{"formula": "triclinic lithium niobate", "sg": "P-1", "xc": "r²SCAN", "static dielectric constant κ": 16.0, "measured": "LiNbO3 (R3c): static permittivity 28 (single crystal, along polar axis)"}
{"formula": "monoclinic SrAsPN4", "sg": "Cc", "case": "with the lattice vectors of CaAsPN4", "xc": "r²SCAN", "static dielectric constant κ": 9.7}
{"formula": "cristobalite-type germanium dioxide", "sg": "P41212", "xc": "r²SCAN", "static dielectric constant κ": 5.3, "measured": "GeO2 (P42/mnm): static permittivity 14.5 (single crystal, in the basal plane, infrared reflectance)"}
{"formula": "triclinic GaB4As3PSb", "sg": "P1", "xc": "GGA-PBEsol", "static dielectric constant κ": 11.9}
{"formula": "monoclinic SiGe5N8", "sg": "Cc", "xc": "GGA-PBEsol", "static dielectric constant κ": 9.5}
{"formula": "rhombohedral CsRhSe2", "sg": "R-3m", "xc": "GGA-PBEsol", "remark": "doubtful", "static dielectric constant κ": 16.0}
{"formula": "orthorhombic MgZn3S3Se", "sg": "Amm2", "case": "(001) biaxial strain, ε∥ = -3%, ε⊥ = 0", "xc": "GGA-PBEsol", "static dielectric constant κ": 8.2}
{"formula": "tetragonal K2SrSnS4", "sg": "I-42m", "case": "(001) in-plane biaxial strain of -1.5%", "xc": "r²SCAN+D3(BJ)", "static dielectric constant κ": 8.8}
{"formula": "KPF6", "sg": "Fm-3m", "xc": "GGA-PBEsol", "static dielectric constant κ": 3.1}
{"formula": "tetragonal strontium orthogermanate", "sg": "I4/mmm", "case": "(001) in-plane biaxial strain of +2%", "xc": "PBEsol+D3(BJ)-ATM", "static dielectric constant κ": 19.9}
{"formula": "Mg2CdZnTe4", "sg": "Pmm2", "xc": "r²SCAN+D3(BJ)-ATM", "static dielectric constant κ": 8.8}
{"formula": "MgLu2SiO6", "sg": "I4/m", "xc": "GGA-PBEsol", "static dielectric constant κ": 40.9}
{"formula": "TlInBr2Cl", "sg": "P1", "xc": "GGA-PBEsol", "static dielectric constant κ": 15.1}
{"formula": "K4AuICl2", "sg": "P2/m", "xc": "GGA-PBEsol", "static dielectric constant κ": 6.0}
{"formula": "monoclinic NaAlSe2", "sg": "C2", "xc": "r²SCAN", "static dielectric constant κ": 4.5}
{"formula": "tetragonal Zn2GeSe4", "sg": "I-42m", "xc": "r²SCAN", "static dielectric constant κ": 9.5}
{"formula": "c-hafnium(IV) nitride", "xc": "r²SCAN+D3(BJ)", "static dielectric constant κ": 38.8, "measured": "Hf3N4 (amorphous): static permittivity 30 (film, grown by atomic layer deposition)"}
{"formula": "monoclinic CaBiS2Br", "sg": "C2/m", "case": "(010) in-plane biaxial strain of +2%", "xc": "GGA-PBEsol", "static dielectric constant κ": 19.9}
{"formula": "tetragonal CsMg4P3", "sg": "P4/mmm", "xc": "GGA-PBEsol", "static dielectric constant κ": 13.5}
{"formula": "monoclinic K2HOCl", "sg": "P21/m", "case": "ε_[001] = -1%, uniaxial", "xc": "GGA-PBEsol", "static dielectric constant κ": 6.7}
{"formula": "YAP (yttrium orthoaluminate)", "case": "ε_[100] = +2.4%, uniaxial", "xc": "r²SCAN", "static dielectric constant κ": 16.7, "measured": "unstrained YAlO3 (Pnma): static permittivity 16 (300 K, at 10 GHz)"}
{"formula": "hexagonal AgLa2C3O9F", "sg": "P-6m2", "xc": "r²SCAN", "static dielectric constant κ": 10.8}
{"formula": "Na2LaBiSe3S", "sg": "Pm", "xc": "GGA-PBEsol", "static dielectric constant κ": 30.6}
{"formula": "NaAlPH", "sg": "P63mc", "case": "at 7.5 GPa", "xc": "GGA-PBEsol", "static dielectric constant κ": 9.0}